Computed values

YScInN3 [C2/m], at 12 GPa; GLLB-SC; calculated VBM–CBM gap 2.67 eV
CsCl-type CsBr, at 3 GPa; HSE06@PBE; calculated VBM–CBM gap 5.85 eV [experiment: CsBr (Pm-3m) at ambient pressure: band gap = 7.3 eV]
PbSn4SeTe4 [I4mm]; HSE06 (remark: doubtful: the step to a band edge, which was taken from another method's bands, may not hold here); calculated VBM–CBM gap 0.40 eV
ordered Ga0.5Al0.5As [Ima2]; AM05; calculated VBM–CBM gap 1.03 eV
Cd1 O3 Zn2 [P6_3mc], +2.4% uniaxial strain along [0001], other dimensions held; HSE06@PBE; calculated VBM–CBM gap 1.58 eV
layered LiNbO2, -0.5% biaxial strain in the (0001) plane; HSE06@PBE; calculated VBM–CBM gap 2.41 eV
KBaTiBiO6 [F-43m], at 12 GPa; HSE06; calculated VBM–CBM gap 2.43 eV
tetragonal perovskite PbTiO3; GW (G₀W₀@PBE); calculated VBM–CBM gap 3.53 eV